Computed values

1. AgCuNiAl (F-43m): DFT (PBEsol) bulk modulus 154 GPa
2. ordered W0.5Mo0.5Al5 (P312), -0.5% uniaxial strain along [1-100]: DFT (PBE) DOS within ~0.4 eV of E_F 0.193 states/eV per atom, ΔE vs. the undeformed cell 0.272 meV atom⁻¹, tension-positive uniaxial stress -1.065 GPa
3. Rb6ClBr5 (C2/m), +1% biaxial strain in the (100) plane, other dimensions held: DFT (PBEsol) (remark: doubtful) harmonic average of the effective mass of holes over crystal directions 1.123 m₀
4. w-BN (P63mc): DFT (PBEsol) mean electronic dielectric constant ε_∞ 4.649, static refractive index n(0) averaged over directions 2.156, double refraction (n_e − n_o) 0.037; vs experimental value: BN (cubic, F-43m): refractive index 2.12; BN (hexagonal layered (hBN), P63/mmc): size of the birefringence 0.9 (single crystal, at 250 nm, optically negative, imaging spectroscopic ellipsometry); BN (phase not stated): electronic permittivity 4.5